Simulation summary

| Crystal | Space group | Case | measured | Method | Remark | Result |
|---|---|---|---|---|---|---|
| trigonal ordered Cd0.5Zn0.5S0.875Se0.125 | P3m1, trigonal | - | - | r2SCAN+D3(BJ) | - | conduction-band effective mass 0.18 m0 |
| trigonal Ga3N2P | P3m1, trigonal | -1.2% (0001) biaxial strain | - | LDA | - | mean density of states in a window of roughly ±0.4 eV centred on EF 0.069 states/eV per atom |
| Ta3Sn | Pm-3n | +1.2% biaxial strain in the (001) plane | unstrained Ta3Sn (Pm-3n): volume = 18.36 Å³/atom (diffraction) | PBEsol | - | average volume per atom 18.5 Å³ per atom |
| BaBrI | P3m1 | - | - | optB88-vdW | - | compression modulus 13 GPa |
| trigonal ordered Hg0.5Zn0.5S0.5Se0.5 | P3m1, trigonal | - | - | PBEsol | - | density ρ 6.569 g/cm³; average nearest-neighbour interatomic distance 2.455 Å; length of lattice vector a 4.024 Å; Hg-site bond length averaged over the 4 nearest neighbours 2.603 Å |
| hexagonal CoCu | P-6m2, hexagonal | +1.5% (10-10) biaxial strain | - | PBEsol | - | calculated band gap 0.00 eV |
| Zn2SSe | P3m1 | - | - | PBEsol | - | calculated minimum direct band gap 1.427 eV |
| monoclinic ordered Ga0.75Al0.25P0.25As0.75 | Cm, monoclinic | - | - | r2SCAN | doubtful: it includes the strain energy of another functional's geometry | enthalpy of formation -0.51 eV per atom |
| hexagonal WSiC2 | P63mc, hexagonal | +3% uniaxial deformation along [11-20] | - | PBE | - | average volume per atom 12.0 Å³ per atom |
| hexagonal WMo2N3 | P-6m2, hexagonal | - | - | PET-MAD-S 1.6 (machine-learned potential) | - | compression modulus 306 GPa |
| orthorhombic CuMgAlAs2 | Pmmm, orthorhombic | - | - | LDA | doubtful | DOS(EF) 0.337 states/eV per atom |
| trigonal Cd2HgSeTe2 | P3m1, trigonal | - | - | PET-OMat-S+D3(BJ) (machine-learned potential) | - | enthalpy of formation -0.30 eV per atom |
| monoclinic SnGeO3 | Cm, monoclinic | - | - | PBE | doubtful | conduction-band effective mass 0.41 m0 |
| MoSeTe | - | sheet, +1.2% biaxial strain in its plane | - | r2SCAN | - | conduction-band effective mass 0.50 m0 |
| trigonal Zn2Ga2Se5 | P-3m1, trigonal | - | - | PBE+D3(BJ) | - | average volume per atom 20.1 Å³ per atom |
| hexagonal Mg4AsBr5 | P-62m, hexagonal | in the unit cell of Mg4AsCl5 | - | PBEsol | - | average nearest-neighbour interatomic distance 2.515 Å; Br-site bond length averaged over the 3 nearest neighbours 2.576 Å |
| 2H-SiC | P63mc | -1% uniaxial strain along [1-100] | unstrained SiC (P63mc): volume = 10.34 Å³/atom (diffraction) | PET-MAD-S 1.6+D3(BJ) (machine-learned potential) | - | average volume per atom 10.2 Å³ per atom |
| rhombohedral AgInTe2 | R3m, rhombohedral | -0.8% (11-20) biaxial strain | - | PET-MAD-S 1.6 (machine-learned potential) | - | elastic strain energy 0.673 meV per atom; average in-plane stress (σxx + σyy)/2 (tensile > 0) -0.412 GPa |
| fcc Ir | Fm-3m | - | C44 = 256 GPa (single crystal, 300 K) | PBEsol | - | elastic stiffness coefficient c44 286.8 GPa |
| zinc-blende SiGe | F-43m | - | - | PBE | - | average volume per atom 22.1 Å³ per atom |
| Sn4S3Se5 | Cm | +2% biaxial strain in the (100) plane, other dimensions held | - | PBE+D3(BJ) | doubtful | conduction-band effective mass 0.32 m0 |
| tetragonal ordered Sn0.5Ge1.5Pb | I-4m2, tetragonal | - | - | PBE | - | average volume per atom 32.3 Å³ per atom |
| rhombohedral MnTe | R-3m, rhombohedral | - | MnTe (P63/mmc): ordered moment = 4.62 μB (single crystal, for Mn, 2 K, single-crystal neutron diffraction) | PBEsol | - | mean density of states in a window of roughly ±0.4 eV centred on EF 0.280 states/eV per atom; maximum local spin moment 3.998 μ_B |
| cubic ReRu2Si | Fm-3m, cubic | - | - | PBEsol | - | enthalpy of formation 0.13 eV per atom |